We ran PBEsol+D3(BJ) on cubic CdMg3Se4 [P-43m] (remark: doubtful: it includes the strain energy of another functional's geometry) and found that its formation energy is -0.98 eV/atom.

When a sheet of HfZrN2I2 [R3m] (1 layer) is calculated with PBE+D3(BJ), the formation energy is -1.59 eV/atom.

When a sheet of Nb2W2Te3Se5 is calculated with PBEsol, the formation energy is -0.52 eV/atom.

We ran PET-MAD-S 1.6 (machine-learned potential) on tetragonal Si3CGe2 [I-4m2] and found that its formation energy is 0.35 eV/atom.

When WSSe [P-3m1] is calculated with PBE+D3(BJ), the formation energy is -0.75 eV/atom.

We ran PET-OMat-S (machine-learned potential) on trigonal Sc5AlN6 [P31m] and found that its formation energy is -1.74 eV/atom.

We ran PBEsol+D3(BJ) on trigonal Ga2TeSe [P3m1] and found that its formation energy is -0.37 eV/atom.

We ran PBEsol on CoCu [P-6m2] and found that its formation energy is 0.16 eV/atom.

When Rh2O3(II)-type Ga2O3 is calculated with LDA (remark: doubtful: it includes the strain energy of another functional's geometry), the formation energy is -2.18 eV/atom. As measured, Ga2O3 (C2/m) has a formation enthalpy of -259.9 kcal/mol (298 K).

When thortveitite-type Mg2As2O7 [C2/m] is calculated with SevenNet-0+D3(BJ) (machine-learned potential), the formation energy is -1.94 eV/atom.

When monoclinic KRb5F6 [C2/m] is calculated with PET-MAD-S 1.6+D3(BJ) (machine-learned potential), the formation energy is -2.96 eV/atom.

When a sheet of Mo2ReS5Se [Cm] (1 layer) is calculated with MACE-MPA-0 (machine-learned potential) (remark: doubtful: it includes the strain energy of another functional's geometry), the formation energy is -0.67 eV/atom.

When cubic YTaW4 [F-43m] is calculated with PW91 (remark: doubtful: it includes the strain energy of another functional's geometry), the formation energy is 0.09 eV/atom.

When monoclinic Pd4Ni2SnGe2 [Pm] is calculated with r²SCAN, the formation energy is -0.42 eV/atom.

When tetragonal ZrGeSb [P4/nmm] is calculated with PBEsol, the formation energy is -0.69 eV/atom.

When tetragonal YLuV2O8 [I-4] is calculated with PBE, the formation energy is -2.99 eV/atom.

When hexagonal TiCoSi [P-62m] is calculated with LDA (remark: doubtful: it includes the strain energy of another functional's geometry), the formation energy is -0.80 eV/atom.

We ran PBE on tetragonal GaAlN2 [P4/mmm] (remark: doubtful: it includes the strain energy of another functional's geometry) and found that its formation energy is -0.55 eV/atom.

We ran LDA on monoclinic SnPtS2Te2 [P2/m] (remark: doubtful: it includes the strain energy of another functional's geometry) and found that its formation energy is -0.39 eV/atom.

We ran LDA on monoclinic Ga3B3As2N4 [Cm] (remark: doubtful: it includes the strain energy of another functional's geometry) and found that its formation energy is -0.19 eV/atom.

We ran PW91 on Cu2SnS3 [Cc] (remark: doubtful: it includes the strain energy of another functional's geometry) and found that its formation energy is -0.33 eV/atom. In experiments on it, the formation enthalpy is -264 kJ/mol (from its formation enthalpy from sulphides).

We ran SevenNet-l3i5 (machine-learned potential) on trigonal Rh3Co7 [P3m1] and found that its formation energy is 0.05 eV/atom.

We ran PET-OMat-S+D3(BJ) (machine-learned potential) on InGaAs2 [P3m1] and found that its formation energy is -0.20 eV/atom.

When tetragonal LaRu2P2 [I4/mmm] is calculated with LDA (remark: doubtful: it includes the strain energy of another functional's geometry), the formation energy is -1.07 eV/atom.